Computed values

Q: What does r2SCAN meta-GGA give for ZrWN (space group Cm) (cell parameters taken from TiWN)?
A: The DOS near E_F (about ±0.2 eV) is 0.276 states/eV per atom.

When PdSe2 (Pbca) is measured, the volume is 21.20 Å³/atom (diffraction).
Q: What does DFT-LDA give for PdSe2 (space group Pbca)?
A: The average volume per atom is 19 Å³ per atom.